1. CaLiN [Pnma]: r²SCAN+rVV10 E_form -0.81 eV per atom; vs measured: formation enthalpy = -0.749 eV/atom (powder, high-temperature oxide melt drop solution calorimetry)
2. CaO5Ti2 [Cmcm]: r2SCAN E_form -3.30 eV per atom
3. AsCu2P3 [P-1]: r2SCAN E_form -0.12 eV per atom
4. FeKSb2 [Pmma]: r²SCAN+rVV10 E_form -0.18 eV per atom